Calculated properties

At the DFT (PBE) level, TaSi3C4 (space group P3m1) shows a density of states within about 0.2 eV of the Fermi level of 0.340 states/eV per atom.
According to DFT (PBEsol), ZrTi2 (space group P6/mmm) has a density of states within about 0.2 eV of the Fermi level of 1.087 states/eV per atom and a mean Fermi velocity of 2.524 10⁵ m/s.
At the DFT (PBE) level, Ti2ZrN3 (space group Immm) (under biaxial strain of -0.5% in the (010) plane) shows a density of states within about 0.2 eV of the Fermi level of 0.424 states/eV per atom, an energy relative to the unstrained cell of 1.021 meV/atom and a mean in-plane stress, positive in tension of -3.053 GPa.
At the DFT (PBE) level, CuNiRu (space group Fmm2) shows a density of states within about 0.2 eV of the Fermi level of 1.452 states/eV per atom and a mean Fermi velocity of 2.518 10⁵ m/s.
According to DFT (PBE), Ni2Pd2GeSi3 (space group Pm) has a density of states within about 0.2 eV of the Fermi level of 0.337 states/eV per atom.
At the MS2 level, TaZr2N3 (space group P-3m1) shows a density of states within about 0.2 eV of the Fermi level of 0.368 states/eV per atom.
At the AM05 level, V2Ta Laves phase (space group Fd-3m) ([001] axis strained uniaxially by +2%) shows a density of states within about 0.2 eV of the Fermi level of 1.492 states/eV per atom, an energy relative to the unstrained cell of 2.408 meV/atom and a uniaxial stress, positive in tension of 2.914 GPa.
At the DFT (PBE) level, a two-dimensional (2D) nanosheet of TaHfSe4 (biaxially strained in plane by -3%) shows a density of states within about 0.2 eV of the Fermi level of 0.374 states/eV per atom, an energy relative to the unstrained cell of 20.52 meV/atom and a mean in-plane stress, positive in tension of -3.006 N/m.
At the DFT (PBE) level, Nb2TaN3 (space group P-6m2) (at 4 GPa) shows a density of states within about 0.2 eV of the Fermi level of 0.094 states/eV per atom.
At the DFT-LDA level, Ni3Pt4Fe (space group P4mm) shows a density of states within about 0.2 eV of the Fermi level of 1.281 states/eV per atom, a spin polarisation near the Fermi level of -36.22 % and a largest spin moment on one atom of 2.913 μB.
At the DFT-LDA level, InAlNSb (space group R3m) shows a density of states within about 0.2 eV of the Fermi level of 0.240 states/eV per atom.
When CaSi (Cmcm) is measured, the melting point is 1597 K (handbook value). According to r2SCAN meta-GGA, CrB-type CaSi has a density of states within about 0.2 eV of the Fermi level of 0.369 states/eV per atom, a mean Fermi velocity of 3.570 10⁵ m/s and a melting point of 1598 K.
According to RPBE, HfMoN2 (space group P-6m2) has a density of states within about 0.2 eV of the Fermi level of 0.450 states/eV per atom and a mean Fermi velocity of 4.389 10⁵ m/s.
According to r2SCAN meta-GGA, Si2GeSn (space group P3m1) (uniaxial ε_[0001] = +1.5%, ε_⊥ = 0) has a density of states within about 0.2 eV of the Fermi level of 0.071 states/eV per atom, an energy relative to the unstrained cell of 2.622 meV/atom and a uniaxial stress, positive in tension of 2.380 GPa.
According to DFT (PBE), rhodplumsite (Pb2Rh3S2) has a density of states within about 0.2 eV of the Fermi level of 0.525 states/eV per atom.
At the r²SCAN+SOC level, bct In shows a density of states within about 0.2 eV of the Fermi level of 0.410 states/eV per atom and a mean Fermi velocity of 15.88 10⁵ m/s.
According to SCAN, AlNbTiC (space group P-3m1) (under biaxial strain of +1.5% in the (0001) plane) has a density of states within about 0.2 eV of the Fermi level of 0.303 states/eV per atom.
At the LAK level, Pt2Mo-type Ni2V shows a density of states within about 0.2 eV of the Fermi level of 0.837 states/eV per atom and a mean Fermi velocity of 3.518 10⁵ m/s.
According to DFT (PBEsol), TaNbW2 (space group F-43m) (at 6 GPa) has a density of states within about 0.2 eV of the Fermi level of 0.627 states/eV per atom and a mean Fermi velocity of 7.454 10⁵ m/s.
According to DFT-LDA, NiMoP (space group P-62m) has a density of states within about 0.2 eV of the Fermi level of 0.747 states/eV per atom.
At the DFT (PBE) level, Ta6Mo (space group C2/m) (+1% uniaxial strain along [010]) shows a density of states within about 0.2 eV of the Fermi level of 1.088 states/eV per atom.
According to DFT (PBE), Sn2Cu2AuAg3 (space group Amm2) (P = 15 GPa) has a density of states within about 0.2 eV of the Fermi level of 0.254 states/eV per atom.
At the DFT (PBE) level, L12 AgPt3 (space group Pm-3m) shows a density of states within about 0.2 eV of the Fermi level of 0.942 states/eV per atom.
According to PBE+D3(BJ), WNbSe4 (space group P-6m2) (under biaxial strain of -2.4% in the (0001) plane) has a density of states within about 0.2 eV of the Fermi level of 0.479 states/eV per atom, an energy relative to the unstrained cell of 16.39 meV/atom and a mean in-plane stress, positive in tension of -5.535 GPa.
At the DFT-LDA level, L12 Ir3Ta (space group Pm-3m) shows a density of states within about 0.2 eV of the Fermi level of 0.361 states/eV per atom and a mean Fermi velocity of 6.219 10⁵ m/s.
According to SCAN, Nb2Ta2CN3 (space group P-6m2) (remark: doubtful) has a density of states within about 0.2 eV of the Fermi level of 0.356 states/eV per atom.
At the DFT (PBEsol) level, NbFeBa2O6 (space group P4/mmm) (P = 7.5 GPa) shows a density of states within about 0.2 eV of the Fermi level of 0.269 states/eV per atom, a spin polarisation near the Fermi level of -37.97 % and a largest spin moment on one atom of 2.676 μB.
At the r2SCAN meta-GGA level, AlSc2 (space group P6_3/mmc) shows a density of states within about 0.2 eV of the Fermi level of 1.192 states/eV per atom.
At the LAK level, AlAgAu4La2 (space group R-3m) (in the La2Au4AgPb lattice) shows a density of states within about 0.2 eV of the Fermi level of 0.517 states/eV per atom.
According to DFT (PBE), IrCoAl2 (space group P4/mmm) (+2.4% uniaxial strain along [001]) has a density of states within about 0.2 eV of the Fermi level of 0.329 states/eV per atom, a mean Fermi velocity of 4.068 10⁵ m/s, a spin polarisation near the Fermi level of 41.52 % and a largest spin moment on one atom of 0.341 μB.
As measured, Ni (fcc, Fm-3m) has an ordered moment of 0.6 μB (for Ni, 0 K, neutron diffraction). At the LAK level, Ni (space group Im-3m) shows a density of states within about 0.2 eV of the Fermi level of 0.984 states/eV per atom, a mean Fermi velocity of 4.362 10⁵ m/s, a spin polarisation near the Fermi level of -72.06 % and a largest spin moment on one atom of 0.666 μB.
According to DFT (PBEsol), Ir5La (space group P6/mmm) (in the LaCu5 lattice) has a density of states within about 0.2 eV of the Fermi level of 1.080 states/eV per atom.